Calculated properties

Q: What does SOGGA give for a neutral missing Ag atom (v$_{\mathrm{Ag}}$) (8-fold site) in Sr$_7$Pd$_2$Ag$_2$ [No. 44] (cell size N$_{atoms}$ = 33)?
A: The density of states within about 0.4 eV of the Fermi level is 0.623 states/eV per atom.

Task: estimate the r2SCAN result for Co substituting for Fe (Co$_{\mathrm{Fe}}$) in Fe$_2$NiB$_2$ [No. 127] (on 1 of 16 sublattice sites).
Answer: density of states within about 0.4 eV of the Fermi level 0.524 states/eV per atom, spin polarisation near the Fermi level -31.91 %, net spin moment of the cell 36.51 μB and largest spin moment on one atom 2.249 μB

Task: estimate the r2SCAN result for a neutral Fe antisite on the Mn site (Fe$_{\mathrm{Mn}}$) in MnFeSi$_2$ [No. 123] (cell size N$_{atoms}$ = 32) (remark: doubtful: a missing or small moment may come from starting with too little spin, or none).
Answer: density of states within about 0.4 eV of the Fermi level 0.664 states/eV per atom

Q: What does MS-B86bl give for C substituting for B (C$_{\mathrm{B}}$) in HfB$_{12}$ [No. 225] (2.08% C doping)?
A: The density of states within about 0.4 eV of the Fermi level is 0.093 states/eV per atom.

Task: estimate the TM result for a (010)-oriented surface of Hf$_3$Mo$_2$Pd [No. 65] (6.9 Å thin film).
Answer: density of states within about 0.2 eV of the Fermi level 1.093 states/eV per atom

Q: What does TPSSh give for Sb substituting for Sn (Sb$_{\mathrm{Sn}}$) (site 4 of 5) in ordered SnS$_{0.8}$Se$_{1.2}$ [No. 156] (on 1 of 15 sublattice sites) (remark: doubtful: the step to a band edge, which was taken from another method's bands, may not hold here)?
A: The calculated gap between filled and empty levels is 0.000 eV.

Task: estimate the r2SCAN result for a neutral Co antisite on the Ni site (Co$_{\mathrm{Ni}}$) in TiCo$_2$NiSi$_2$ [No. 11] (cell size N$_{atoms}$ = 24).
Answer: density of states within about 0.4 eV of the Fermi level 0.621 states/eV per atom

Q: What does PBEsol give for Mg$_2$NbN$_3$ [No. 15]?
A: The calculated band gap is 1.3 eV.

Task: estimate the r2SCAN result for PdSnSe$_4$ [No. 14].
Answer: density of states within about 0.4 eV of the Fermi level 0.417 states/eV per atom

Task: estimate the AM05 result for ZrTiTaGe$_2$ [No. 65] (remark: doubtful: it includes the strain energy of another functional's geometry).
Answer: energy of mixing from Ti2TaGe2 and Zr2TaGe2 in the P4/mbm structure 22.51 meV/atom

Q: What does PBEsol give for Bi substituting for Te (Bi$_{\mathrm{Te}}$) (site 1 of 3) in a sheet of WMoSeTe$_3$ (on 1 of 18 sublattice sites) (remark: doubtful)?
A: The work function is 4.9 eV.

Task: estimate the PBEsol result for LaAl$_4$ [No. 71].
Answer: density of states within about 0.4 eV of the Fermi level 0.493 states/eV per atom

Q: What does r²SCAN+SOC give for a neutral Y antisite on the Rh site (Y$_{\mathrm{Rh}}$) (site 2 of 2) in Y$_4$Rh$_3$Au [No. 123] (32-atom supercell, elemental reference states) (remark: doubtful: it includes the strain energy of another functional's geometry)?
A: The formation energy is 3.4 eV.

Q: What does r2SCAN give for Mg2Zn8Se2TeS7 [Pm]?
A: The electron effective mass is 0.19 m_e.

Task: estimate the HSE06 result for Te3SeO8 [C2].
Answer: calculated band gap 4.1 eV

Q: What does PBEsol give for a (001) slab of LaIr$_4$Ge$_6$ (around 9 Å in thickness, indices relative to the ordered structure's axes, outermost Ge exchanged for Sn)?
A: The mean distance to the nearest neighbour is 2.539 Å, the height between the outermost atoms is 8.813 Å and the distance from a replaced site to the nearest atom of the rest of the film is 2.757 Å.

Q: What does MACE-MPA-0 (machine-learned potential) give for SrCaCo$_4$Ga$_2$B$_2$ [No. 5] (remark: doubtful: the cell and its end members may not have kept one structure)?
A: The energy of mixing from SrCaCo4Ga4 and SrCaCo4B4 in the F222 structure is 82.59 meV/atom.

Task: estimate the r²SCAN+D3(BJ) result for a sheet of Hf2TiSe4Te2 [C2/m] (1 layer).
Answer: density of states within about 0.2 eV of the Fermi level 0.240 states/eV per atom

Task: estimate the r2SCAN result for As substituting for Sn (As$_{\mathrm{Sn}}$) in Hf$_2$Sn [No. 140] (on 1 of 8 sublattice sites).
Answer: lattice constant a 6.816 Å, lattice constant c 5.580 Å, mean distance from the doped site to its 10 nearest neighbours 2.850 Å and change in volume per atom -1.724 %

Task: estimate the r2SCAN result for a neutral missing In atom (v$_{\mathrm{In}}$) (site 2 of 2) in Au$_2$In$_2$BiSb [No. 115] (24-atom supercell, elemental reference states).
Answer: formation energy 1.0 eV

Task: estimate the PBEsol result for Y$_8$CuAu$_5$Zn$_2$ [No. 139].
Answer: density of states within about 0.4 eV of the Fermi level 0.697 states/eV per atom, shear modulus (Hill average) 36.80 GPa, Young's modulus (Hill average) 96.49 GPa, highest zone-centre vibration of the computed cell 180.0 cm⁻¹, energy of mixing from Y4Au3Zn and Y4Cu3Zn in the P4/mmm structure -1.196 meV/atom and Poisson's ratio (Hill average) 0.311

Q: What does HSE06+D3(BJ) give for an ultrathin sheet of α-ZrNCl [No. 59] (thickness of 2 layers)?
A: The calculated smallest direct gap is 2.925 eV and the hole mass (harmonic mean over directions) is 0.461 m_e.
Experimentally, bulk ZrNCl (R-3m) has a smallest direct gap of 3.4 eV (at an unstated temperature, by optical absorption).

Q: What does r2SCAN give for a (010) slab of Ta$_2$NbAsP$_2$ (film thickness ca. 15 Å, Miller–Bravais indices {10-10} in the hexagonal parent, V substitution at the outermost Ta positions)?
A: The magnetic moment is 0.2 μB/atom.

Q: What does HSE06+D3(BJ) give for an ultrathin sheet of NbTeI$_3$ [No. 13] (thickness of 2 layers)?
A: The calculated band gap is 1.3 eV.